DFT results

According to r2SCAN meta-GGA, Li5AgTa2Te8 (space group P-42m) has a mean atomic volume of 35.9 Å³ per atom.
According to HSE06 hybrid DFT, CuMg<sub>14</sub>AlO<sub>16</sub> (space group Pmmm) has a mean atomic volume of 9.3 Å³ per atom.
According to r²SCAN+rVV10, In<sub>4</sub>O<sub>5</sub>(NO<sub>3</sub>)<sub>2</sub> (space group C2) has a mean atomic volume of 12.8 Å³ per atom.
At the r2SCAN meta-GGA level, GaAlN<sub>2</sub> (space group Pna2<sub>1</sub>) shows a mean atomic volume of 10.9 Å³ per atom.
According to r2SCAN meta-GGA, Sc3HfSi4O13N (space group P2/m) has a mean atomic volume of 11.6 Å³ per atom.
At the r2SCAN meta-GGA level, UCo (space group I2<sub>1</sub>3) shows a mean atomic volume of 15.3 Å³ per atom. Experiment gives UCo (I213) a volume of 16.05 Å³/atom (diffraction).
At the r2SCAN meta-GGA level, Rb<sub>2</sub>ZrAs<sub>2</sub> (space group Ibam) shows a mean atomic volume of 37.2 Å³ per atom.
According to r2SCAN meta-GGA, Na<sub>4</sub>PoO<sub>5</sub> (space group P-1) has a mean atomic volume of 12.8 Å³ per atom.